When orthorhombic Cu₄YBa₂O₈ (Cmmm, No. 65) is calculated with r2SCAN+rVV10, the K_0 is 126 GPa. Experimentally, Cu4YBa2O8 (Cmmm) has a bulk modulus of 112 GPa (124, 301 K, high-pressure x-ray diffraction).
When FeBr2 (P-3m1) is calculated with revTPSS, the volume is 32.7 Å³/atom. Experiment gives it a volume of 25.63 Å³/atom (293 K, diffraction).
When trigonal Nb₂MgBa₃O₉ (P3̄m1, No. 164) is calculated with r2SCAN+D3, the electronic contribution to the dielectric constant is 4.50.
When tetragonal Nb₅Si₃ (I4/mcm, No. 140) is calculated with B3LYP, the volume is 16.4 Å³/atom. Measurements on Nb5Si3 (I4/mcm) find a volume of 16.03 Å³/atom (diffraction).